Computed values

IBr (Cmcm)
functional: rev-vdW-DF2
mean atomic volume: 36.4 Å^3/atom

Mo₂Be (I4/mcm)
functional: r2SCAN
mean atomic volume: 13.0 Å^3/atom

Dy₂Ge₂O₇ (P2₁/c), NSP calculation
functional: r2SCAN
mean atomic volume: 12.2 Å^3/atom

ordered K₀.₅Na₀.₅MgF₃ (R3)
functional: r2SCAN
mean atomic volume: 12.1 Å^3/atom

Li₃FeMoO₅ (P1̄)
functional: r2SCAN
mean atomic volume: 9.0 Å^3/atom

SrCaGe (Pnma)
functional: HSE06
mean atomic volume: 30.9 Å^3/atom
observed: volume = 30.77 Å³/atom (diffraction)

β-SnS
functional: vdW-DF-cx
mean atomic volume: 23.3 Å^3/atom
observed: SnS (Pnma): volume = 24.54 Å³/atom (diffraction)

ThCuSi (P63/mmc)
functional: r2SCAN
mean atomic volume: 20.2 Å^3/atom

RbTl₂BSe₃ (P1̄)
functional: r²SCAN+rVV10
mean atomic volume: 28.6 Å^3/atom

ScF₃ (Pnma)
functional: PBEsol
mean atomic volume: 10.6 Å^3/atom
observed: ScF3 (Pm-3m): volume = 16.15 Å³/atom (300 K, diffraction)

CsNi2As2 (I4/mmm)
functional: r²SCAN+rVV10
mean atomic volume: 22.3 Å^3/atom

NaZnNb3O9 (R-3)
functional: r2SCAN
mean atomic volume: 12.0 Å^3/atom

SiBr2 (Pnma)
functional: optB86b-vdW
mean atomic volume: 31.1 Å^3/atom
observed: SiBr2 (C2/c): volume = 34.42 Å³/atom (250 K, diffraction)

BaAs2 (P21/c)
functional: r²SCAN+rVV10
mean atomic volume: 29.9 Å^3/atom
observed: BaAs2 (Pc): volume = 28.99 Å³/atom (diffraction)

α-La₃Al₁₁
functional: r²SCAN+rVV10
mean atomic volume: 20.8 Å^3/atom

wurtz-kesterite Li₂ZnSnSe₄
functional: r²SCAN+rVV10
mean atomic volume: 24.4 Å^3/atom
observed: volume = 24.45 Å³/atom (296 K, diffraction)